Calculated properties

- rhombohedral ordered Ga0.5Al0.5N in No. 166, -0.8% uniaxial strain along [0001]: PBEsol transverse speed of sound in a polycrystal 5.591 km/s, elastic Debye temperature 891.4 K
- tetragonal YNi2Si2 in No. 139: PBEsol density 5.989 g/cm³, mean distance to the nearest neighbour 2.428 Å, lattice constant a 3.926 Å, lattice constant c 9.442 Å, mean distance from the Y site to its 18 nearest neighbours 3.100 Å [experimental value: a = 3.963, c = 9.544 Å (powder X-ray diffraction)]
- hcp Zn in No. 194: PW91 resistivity times mean free path, ρλ (in the basal plane) 10.08 10⁻¹⁶ Ω m², resistivity times mean free path, ρλ (along c) 7.933 10⁻¹⁶ Ω m²
- L12 LiAl3: r2SCAN elastic Debye temperature 597.1 K
- cubic BN in No. 216, +1.2% uniaxial strain along [001]: r2SCAN volume 5.9 Å³ per atom [experimental value: unstrained BN (F-43m): volume 5.91 Å³/atom (diffraction)]
- α-BeSO4, -2.4% biaxial strain in the (001) plane: PBEsol bulk modulus 36 GPa
- AgAu2 in I4/mcm: PW91 (remark: doubtful: it includes the strain energy of another functional's geometry) formation energy 0.19 eV per atom
- tetragonal MgPbS2 in No. 123: PET-OMAD-S (machine-learned potential) volume 22.2 Å³ per atom
- cubic BAs in No. 216, on the lattice of BP: GW (G₀W₀@LDA) calculated band gap 1.73 eV [experimental value: unstrained BAs (zincblende, F-43m): band gap 1.82 eV]
- tetragonal MoCu in No. 123, on the lattice of AuCu: PBE density of states within about 0.2 eV of the Fermi level 0.699 states/eV per atom, mean Fermi velocity 5.171 10⁵ m/s
- B2 YMg: PBEsol (remark: without LO-TO splitting) highest zone-center phonon frequency 229 cm⁻¹
- cubic LuRu2Sn in No. 225: PET-OMAD-S (machine-learned potential) longitudinal speed of sound in a polycrystal 4.646 km/s, transverse speed of sound in a polycrystal 2.508 km/s, elastic Debye temperature 325.3 K